{"compound": "PtNi3GeSi3", "space_group": "#6", "system": "uniaxial strain ε = +3% along [100]", "method": "PET-OMAD-S (machine-learned potential)", "average volume per atom [Å^3/atom]": 13.0}
{"compound": "LiSr2Ge3", "space_group": "#58", "system": "uniaxial strain ε = -3% along [010]", "method": "PBEsol", "average volume per atom [Å^3/atom]": 24.1}
{"compound": "ordered Sc0.8Al0.2N", "space_group": "#12", "method": "PET-OMAD-S (machine-learned potential)", "shear modulus (VRH average) [GPa]": 156.3, "Hill-averaged Young's modulus [GPa]": 375.3, "Hill-averaged Poisson ratio": 0.200, "polycrystalline longitudinal elastic wave velocity vl [km s⁻¹]": 9.810, "polycrystalline transverse sound velocity [km s⁻¹]": 6.005, "ΘD (elastic) [K]": 898.5}
{"compound": "2H-PbI2", "space_group": "#164", "system": "-2.4% isotropic strain within the (0001) plane", "method": "PBE+D3(BJ)", "remark": "without LO-TO splitting", "maximum zone-center phonon frequency (no LO-TO splitting) [cm^-1]": 118, "experimental value": "PbI2 (P-3m1): highest zone-centre phonon = 93.97 cm⁻¹ (film, Raman spectroscopy)"}
{"compound": "Cu3Ge", "space_group": "Pm-3m", "method": "PET-OMat-S (machine-learned potential)", "enthalpy of formation [eV/atom]": 0.02}
{"compound": "CdHgBeTe3", "space_group": "#156", "system": "uniaxial strain ε = +1.5% along [1-100]", "method": "RPBE", "mh* (harmonic average over directions) [m0]": 0.159}
{"compound": "WSiC2", "space_group": "#156", "method": "PET-MAD-S 1.6 (machine-learned potential)", "shear modulus (VRH average) [GPa]": 81.78, "Hill-averaged Young's modulus [GPa]": 220.1, "C11 [GPa]": 373.6, "C12 [GPa]": 158.1, "C13 [GPa]": 142.1, "C33 [GPa]": 530.6}
{"compound": "V2Se5", "space_group": "#65", "method": "LAK", "net spin moment [μ_B/atom]": 0.08}
{"compound": "Mo3VS8", "space_group": "#44", "system": "+3% shear deformation between [100] and [001]", "method": "vdW-DF", "average DOS within approximately ±0.4 eV of the Fermi level [states/eV per atom]": 0.244}
{"compound": "ordered Ga0.5Al0.5", "space_group": "#164", "system": "+1.2% isotropic strain within the (0001) plane", "method": "PBE", "remark": "doubtful", "E_strained − E_unstrained [meV per atom]": 2.245}
{"compound": "LiAg2Al", "space_group": "#225", "system": "at the lattice parameters of LiAg2In", "method": "PBE+D3(BJ)", "theoretical VBM–CBM gap [eV]": 0.00}
{"compound": "Hf3Nb3Al6C10", "space_group": "P-3m1", "method": "SevenNet-l3i5 (machine-learned potential)", "C44 [GPa]": 120.8, "Hill-averaged Poisson ratio": 0.261, "polycrystalline longitudinal elastic wave velocity vl [km s⁻¹]": 7.125, "polycrystalline transverse sound velocity [km s⁻¹]": 4.051, "ΘD (elastic) [K]": 591.4}
{"compound": "SrCaZrCrO6", "space_group": "#47", "method": "LDA", "average DOS within approximately ±0.2 eV of the Fermi level [states/eV per atom]": 0.342, "spin polarization near EF [%]": 100, "maximum atom-resolved spin moment [μ_B]": 1.735}
{"compound": "CsSnClI2", "space_group": "#123", "system": "at p = 2 GPa", "method": "r²SCAN", "remark": "doubtful: the gap is so narrow that the bands may be crossed or inverted", "theoretical Eg (direct) [eV]": 0.124}
{"compound": "VAlO3", "space_group": "R32", "system": "+1% biaxial strain in the (0001) plane", "method": "AM05", "net spin moment [μ_B/atom]": 0.40}
{"compound": "GaAl2", "space_group": "#139", "system": "at p = 4 GPa", "method": "PBEsol", "length of lattice vector a [Å]": 2.867, "lattice parameter c [Å]": 11.44, "volumetric mass density [g/cc]": 4.368, "mean nearest-neighbour distance [Å]": 2.781, "⟨dNN⟩ (Ga site, 12-fold coordination) [Å]": 2.812}
{"compound": "open-framework Si (Si24)", "space_group": "#63", "system": "uniaxial strain ∥ [010]: -3.6%, transverse dimensions constant", "method": "PBE", "CBM effective mass [m0]": 0.33, "experimental value": "unstrained Si (phase not stated): electron mass = 0.19 m_e (smallest effective mass)"}
{"compound": "Zr4WC5", "space_group": "#166", "system": "uniaxial strain ε = +2.4% along [0001]", "method": "PBEsol", "length of lattice vector a [Å]": 3.230, "lattice parameter c [Å]": 40.81, "volumetric mass density [g/cc]": 8.224, "mean nearest-neighbour distance [Å]": 2.290, "shortest W nearest-neighbour distance [Å]": 2.221, "maximum first-shell W–neighbour separation r_max [Å]": 2.221}
{"compound": "ordered Cd0.75Zn0.25Se0.5Te0.5", "space_group": "#156", "system": "uniaxial strain ε = -3% along [0001]", "method": "Stillinger-Weber (force field)", "lowest optical-branch frequency at the BZ center (negative for an imaginary mode) [cm^-1]": 41.45}
{"compound": "Fe2Co6NiSi3", "space_group": "#139", "method": "MACE-MPA-0 (machine-learned potential)", "enthalpy of formation [eV/atom]": -0.34}
{"compound": "EuCo9P4", "space_group": "#140", "method": "PBE+U", "net spin moment [μ_B/atom]": 0.02}
{"compound": "ordered Mg0.5Zn0.5SnO3", "space_group": "#6", "system": "uniaxial strain ε = +1.5% along [010]", "method": "vdW-DF", "theoretical VBM–CBM gap [eV]": 0.62}
{"compound": "wurtzite GaAs", "space_group": "#186", "method": "GFN1-xTB (tight binding)", "C44 [GPa]": 23.07, "Hill-averaged Poisson ratio": 0.273, "empirical Vickers hardness estimate [GPa]": 4.415, "polycrystalline longitudinal elastic wave velocity vl [km s⁻¹]": 4.331, "polycrystalline transverse sound velocity [km s⁻¹]": 2.421, "ΘD (elastic) [K]": 277.9, "experimental value": "GaAs (F-43m): Poisson's ratio = 0.24, longitudinal speed of sound = 5.12 km/s, transverse speed of sound = 3.35 km/s (single crystal, 300 K, piezoelectrically active shear mode); GaAs (cubic, F-43m): Debye temperature = 344 K; GaAs (phase not stated): Knoop hardness = 750 kgf/mm² (single crystal, 25 g indentation load)"}
{"compound": "GeSb2Te4", "space_group": "I-4m2", "system": "on the lattice of SnSb2Te4", "method": "PBEsol", "mean nearest-neighbour distance [Å]": 3.027, "⟨dNN⟩ (Ge site, 6-fold coordination) [Å]": 3.037}
{"compound": "NiCu3", "space_group": "#65", "system": "-1.2% isotropic strain within the (100) plane", "method": "PET-OMat-S (machine-learned potential)", "E_strained − E_unstrained [meV per atom]": 2.783, "mean in-plane stress σ∥ (positive = tensile) [GPa]": -3.260}
{"compound": "LiAg7", "space_group": "Fm-3m", "system": "-0.8% uniaxial strain along [110]", "method": "PET-OMAD-S (machine-learned potential)", "E_strained − E_unstrained [meV per atom]": 0.372, "σ (uniaxial, tension positive) [GPa]": -0.903}
{"compound": "ordered Ga0.5Al0.5N", "space_group": "#160", "system": "R3m ordered phase, 25% dissimilar pairs", "method": "r²SCAN", "enthalpy of formation [eV/atom]": -1.12}
{"compound": "HfTaSi2", "space_group": "Pmmm", "method": "PBEsol", "volumetric mass density [g/cc]": 10.67, "mean nearest-neighbour distance [Å]": 2.639, "length of lattice vector a [Å]": 3.682, "lattice parameter b [Å]": 3.781, "lattice parameter c [Å]": 4.645, "⟨dNN⟩ (Hf site, 12-fold coordination) [Å]": 2.866}
{"compound": "B2SbAs", "space_group": "#6", "method": "r²SCAN", "average volume per atom [Å^3/atom]": 15.9}
{"compound": "ZrGe3Si2N8", "space_group": "C2", "method": "LDA", "theoretical Eg (direct) [eV]": 1.738}
{"compound": "GaTe", "system": "two-dimensional (2D) nanosheet", "method": "LDA", "ionization potential (IP) [eV]": 5.46}
{"compound": "Ag5Cu2Al5", "space_group": "P3m1", "system": "on the lattice of Ag5Cu2In5", "method": "rev-vdW-DF2", "remark": "doubtful: a control may not isolate what it is meant to, or may not be quite as described", "mean nearest-neighbour distance [Å]": 2.724, "d_avg (Al site to first-shell neighbours) [Å]": 2.987}